First-principles data

Experiment gives MoN (P63mc) a shear modulus of 190 GPa (ultrasonic sound velocities). We ran PET-OMat-S (machine-learned potential) on MoN (molybdenum mononitride) (space group P6_3/mmc) and found that its modulus of rigidity (Hill average) is 203.1 GPa, its E_VRH is 511.9 GPa, its elastic constant C11 is 581.8 GPa, its elastic constant C12 is 227.2 GPa, its elastic constant C13 is 216.2 GPa and its elastic constant C33 is 737.9 GPa.
We ran DFT-PBEsol on cubic perovskite cesium lead iodide and found that its modulus of rigidity (Hill average) is 7.47 GPa, its E_VRH is 19.61 GPa, its elastic constant C11 is 43.68 GPa, its elastic constant C12 is 4.27 GPa and its elastic constant C44 is 3.37 GPa.
When CdMn2O6Sn (space group R3) is calculated with MACE-MPA-0 (machine-learned potential), the modulus of rigidity (Hill average) is 46.90 GPa, the E_VRH is 128.1 GPa, the elastic constant C11 is 238.7 GPa, the elastic constant C12 is 154.1 GPa, the elastic constant C13 is 104.7 GPa and the elastic constant C33 is 228.1 GPa.
When C4HfTa3 (space group Pm-3m) is calculated with PET-OMAD-S (machine-learned potential), the modulus of rigidity (Hill average) is 161.2 GPa, the E_VRH is 407.9 GPa, the elastic constant C11 is 633.2 GPa, the elastic constant C12 is 118.0 GPa, the elastic constant C44 is 116.6 GPa and the Poisson's ratio (Voigt–Reuss–Hill average) is 0.265.
We ran SevenNet-l3i5 (machine-learned potential) on AgCuHgI4 (space group P222) and found that its modulus of rigidity (Hill average) is 5.86 GPa, its E_VRH is 15.26 GPa, its Poisson's ratio (Voigt–Reuss–Hill average) is 0.302, its isotropic aggregate VP is 1.936 km/s, its aggregate shear-wave velocity VS is 1.031 km/s and its Debye temperature (elastic) is 102.1 K.
When MgMnSe2 (space group R3m) is calculated with MACE-MPA-0 (machine-learned potential) (remark: not the ground state), the modulus of rigidity (Hill average) is 14.73 GPa, the E_VRH is 39.85 GPa, the elastic constant C11 is 70.77 GPa, the elastic constant C12 is 36.52 GPa, the elastic constant C13 is 31.19 GPa and the elastic constant C33 is 66.94 GPa.
When Cd2SSe (space group R3m) is calculated with PBE+D3, the modulus of rigidity (Hill average) is 14.76 GPa, the E_VRH is 40.75 GPa, the elastic constant C11 is 82.20 GPa, the elastic constant C12 is 47.03 GPa and the elastic constant C13 is 41.95 GPa.
When Ca2NbO6Ti (space group P4/mmm) is calculated with SevenNet-0 (machine-learned potential), the modulus of rigidity (Hill average) is 71.18 GPa, the E_VRH is 187.6 GPa, the elastic constant C11 is 262.0 GPa, the elastic constant C12 is 150.5 GPa, the elastic constant C13 is 102.0 GPa and the elastic constant C33 is 313.6 GPa.